Computed values

CrTi2Te6 in P-3m1
functional: r2SCAN+rVV10
cell volume per atom: 26.8 Å³ per atom

Yb2CdPb in Fm-3m
functional: DFT-r2SCAN
cell volume per atom: 27.3 Å³ per atom

Cs3Zr2P5S18 in Cc
functional: r2SCAN+rVV10
cell volume per atom: 28.1 Å³ per atom
measured: volume = 28.04 Å³/atom (diffraction)

Na2InVF8 in Cmmm
functional: r2SCAN+U
cell volume per atom: 13.5 Å³ per atom

C10H12BN3O2 in Pc
functional: r2SCAN+rVV10
cell volume per atom: 8.6 Å³ per atom

PbLa2Br2 in R-3m
functional: r2SCAN+rVV10
cell volume per atom: 35.9 Å³ per atom

SrCu3S3 in P63/m
functional: DFT-r2SCAN
cell volume per atom: 21.1 Å³ per atom

ZrSnSb in Fddd
functional: DFT-r2SCAN
cell volume per atom: 24.8 Å³ per atom